rev-vdW-DF2 predicts that SnTe$_2$ (space group P$\bar{3}$m1) (remark: without LO-TO splitting) has a highest optical phonon frequency at Γ of 133 1/cm. MACE-MPA-0+D3(BJ) (machine-learned potential) predicts that KLaSn$_2$O$_6$ (space group P4/mmm) has a bulk modulus of 158 GPa. DFT (PBEsol) predicts that epsilon-VPO5 (space group Cc) has a minimum nearest-neighbour distance for V of 1.593 Å. GFN1-xTB (tight binding) predicts that AlB3N4 (space group Imm2) (at 4.5 GPa) (remark: without LO-TO splitting) has a highest optical phonon frequency at Γ of 1475 1/cm. DFT (r2SCAN) gives ordered Mo$_{0.5}$W$_{0.5}$S$_2$ (space group P$\bar{6}$m2) a calculated bandgap energy of 1.02 eV. Experimentally, Mo0.5W0.5S2 (alloy, P63/mmc) has a band gap of 1.4 eV (photoluminescence at ambient conditions). MACE-MPA-0 (machine-learned potential) gives Fe2GaSi (space group P-6m2) a G$_{VRH}$ of 75.42 GPa, a Hill Young's modulus E$_H$ of 191.3 GPa, an elastic tensor component C$_{11}$ of 260.6 GPa, an elastic tensor component C$_{12}$ of 117.1 GPa, an elastic tensor component C$_{13}$ of 64.19 GPa and an elastic tensor component C$_{33}$ of 234.8 GPa. DFT (PBE) gives ordered Ta$_{0.5}$Nb$_{0.5}$As$_{0.5}$P$_{0.5}$ (space group Imm2) a formation energy from the elements of -0.80 eV/atom. optB88-vdW predicts that TaSbBr (space group P3m1) has a ⟨v$_F$⟩ of 4.892 10⁵ m/s. rVV10 gives ordered Ge$_{0.5}$Sn$_{0.5}$O (space group Cmc2$_1$) (with the lattice vectors of CdSnO$_2$) a ⟨d$_{NN}$⟩ of 2.015 Å and an average Ge-site bond length (4 nearest neighbors) of 2.196 Å. SevenNet-l3i5+D3(BJ) (machine-learned potential) predicts that ordered Cd$_{0.2}$Zn$_{0.8}$S (space group P3m1) (biaxially strained by -2% in the (0001) plane) has a mean atomic volume of 20.1 Å^3/atom. hybrid DFT (HSE06) predicts that NaCuH$_2$O$_2$ (space group C2) has a calculated bandgap energy of 3.64 eV. PET-MAD-S 1.6 (machine-learned potential) predicts that Cd$_2$HgTe$_3$ (space group P3m1) has a mean atomic volume of 35.3 Å^3/atom.